Simulation summary

PBEsol run on vacancy-ordered double perovskite Rb2TeBr6 in Fm-3m finished: computed minimum direct band gap = 2.128 eV
PBE run on Ga₂AlN₃ in P3m1, No. 156 finished: computed minimum direct band gap = 2.338 eV [expt.: Ga2AlN3 (alloy, P63mc): band gap = 4.09 eV (film, photoluminescence peak)]
PBE+D2 run on Mg3Sb2 in P-3m1, -1.5% biaxial strain in the (0001) plane finished: computed minimum direct band gap = 1.341 eV
PBE0 run on C in Fd-3m, +1.6% uniaxial strain along [001], other dimensions held finished: computed minimum direct band gap = 7.555 eV [expt.: unstrained C (diamond, Fd-3m): smallest direct gap = 7.3 eV (Γ25'v to Γ15c)]
WC run on InAlSb₂ in P4̄m2, No. 115, -1.5% biaxial strain in the (001) plane finished: computed minimum direct band gap = 0.487 eV
GW (G₀W₀@PBE) run on YSeH in P6̄m2, No. 187, +0.8% uniaxial strain along [11-20] finished: computed minimum direct band gap = 2.929 eV
PBEsol run on BAlP₂ in R3m, No. 160 finished: computed minimum direct band gap = 1.456 eV
LDA run on CdCl₂ in R3̄m, No. 166, +2.4% uniaxial strain along [11-20] finished: computed minimum direct band gap = 3.192 eV [expt.: unstrained CdCl2 (R-3m): band gap = 6.4 eV (single crystal, near-normal-incidence reflectance)]
HSE06 run on rhombohedral Al₄C₃ in R3̄m, No. 166, +0.75% uniaxial strain along [0001] finished: computed minimum direct band gap = 2.919 eV
GW (G₀W₀@PBEsol) run on CuAu-ordered InGaP₂ in P4̄m2, No. 115 finished: computed minimum direct band gap = 1.682 eV [expt.: Ga0.5In0.5P (alloy, F-43m): band gap = 1.9 eV (298 K, direct, disordered, lattice-matched to GaAs, spectroscopic ellipsometry)]
PBEsol run on tetragonal SrC₂, +2% uniaxial strain along [110] finished: computed minimum direct band gap = 2.247 eV
B3LYP run on α-quartz BeF₂ in P3₁21, No. 152 finished: computed minimum direct band gap = 11.05 eV
HSE06@PBE run on BGaP₂ in P4̄m2, No. 115 finished: computed minimum direct band gap = 1.450 eV
r2SCAN run on SrMg₂N₂ in P3̄m1, No. 164, +1.6% biaxial strain in the (0001) plane finished: computed minimum direct band gap = 2.298 eV
PBE0@PBE run on matlockite (PbFCl) in P4/nmm finished: computed minimum direct band gap = 5.257 eV [expt.: band gap = 5.2 eV (single crystal, reflection spectroscopy)]
HSEsol run on CdBeSSe in P3m1, No. 156 finished: computed minimum direct band gap = 2.868 eV